Simulation summary

MnCo7 [P4/mmm], under biaxial strain of -2.4% in the (001) plane by PET-OMat-S (machine-learned potential) → energy relative to the unstrained cell 8.810 meV/atom, mean in-plane stress, positive in tension -5.361 GPa
ordered W0.5Mo0.5S1.75Se0.25 [P3m1], under biaxial strain of +1% in the (0001) plane by LDA → calculated smallest direct gap 0.954 eV
ordered Mo0.5W0.5S2 [C2/m] by PBE+D3(BJ) (remark: doubtful) → mean electron effective mass 0.57 electron masses
tetragonal CsO2 [I4/mmm] by PBEsol → lowest optical phonon at the zone centre (negative if imaginary) 127.8 cm⁻¹
CdCrO2 [Cmmm] by PBEsol → net magnetic moment 0.07 μB per atom
Ba2AsVO6 [P4/mmm] by PBE → density 6.206 g/cm³, mean distance to the nearest neighbour 2.133 Å, lattice constant a 4.036 Å, lattice constant c 8.158 Å, mean distance from the As site to its 6 nearest neighbours 2.087 Å
MnO [P42/mmc], at the lattice parameters of CuO by LDA → density of states within about 0.2 eV of the Fermi level 0.804 states/eV per atom, mean Fermi velocity 1.850 10⁵ m/s, spin polarisation near the Fermi level -62.21 %, largest spin moment on one atom 2.833 μB [measured: unstrained MnO (phase not stated): ordered moment 4.58 μB (for Mn, type-II antiferromagnetic phase)]
CoFe [Amm2] by r²SCAN (remark: doubtful: it includes the strain energy of another functional's geometry) → formation energy -0.12 eV per atom
ordered SrZr0.5Ti0.5O3 [P4mm] by PBE → volume 13.6 Å³ per atom
CoPd2Au2Cu [Pm], under biaxial strain of -1% in the (001) plane by PBEsol → density of states within about 0.2 eV of the Fermi level 0.976 states/eV per atom, spin polarisation near the Fermi level -63.07 %, largest spin moment on one atom 1.979 μB
BaSr2Ti3O9 [Cmmm], +2% biaxial strain in the (001) plane by MACE-MPA-0 (machine-learned potential) → energy relative to the unstrained cell 9.802 meV/atom, mean in-plane stress, positive in tension 6.013 GPa
CuAuO2 [R-3m] by SevenNet-0 (machine-learned potential) → volume 14.0 Å³ per atom
δ-MoN [P63mc], uniaxially strained by +1% along [0001], zero transverse strain by PBE → density of states within about 0.4 eV of the Fermi level 0.418 states/eV per atom, energy relative to the unstrained cell 2.075 meV/atom, uniaxial stress, positive in tension 7.145 GPa
Sn2Si4C5Ge [Pm] by PET-OMat-S (machine-learned potential) → volume 13.8 Å³ per atom
Cr3Si [Fm-3m] by PBE (remark: doubtful) → volume 11.8 Å³ per atom [measured: Cr3Si (Pm-3n): volume 11.81 Å³/atom (diffraction)]
rock-salt SnTe [Fm-3m] by PBE+SOC → calculated smallest direct gap 0.226 eV [measured: band gap 0.18 eV (NaCl type, 300 K)]